Calculated properties

compound	symmetry	observed	theory	remark	mean atomic volume [Å3/atom]
Sn2Ag4Au3	No. 12	-	r²SCAN	-	18.7
Pd2Pt5Au3Ag	Cm	-	GGA-PBEsol	-	15.7
Sc5GeS5	No. 12	-	PET-OMAD-S (machine-learned potential)	-	19.2
low-cristobalite AlPO4	No. 20	AlPO4 (P3121): volume 12.86 Å³/atom (diffraction)	PET-OMAD-S (machine-learned potential)	-	15.4
GaZn2AlNi3	No. 12	-	r²SCAN	-	13.0
BiGaPt2Zr2	No. 122	-	PET-OMat-S (machine-learned potential)	-	21.7
TaTi2Mo5	Fmmm	-	r²SCAN	-	15.9
MnFeCoNi	P3m1	-	r²SCAN	doubtful	11.8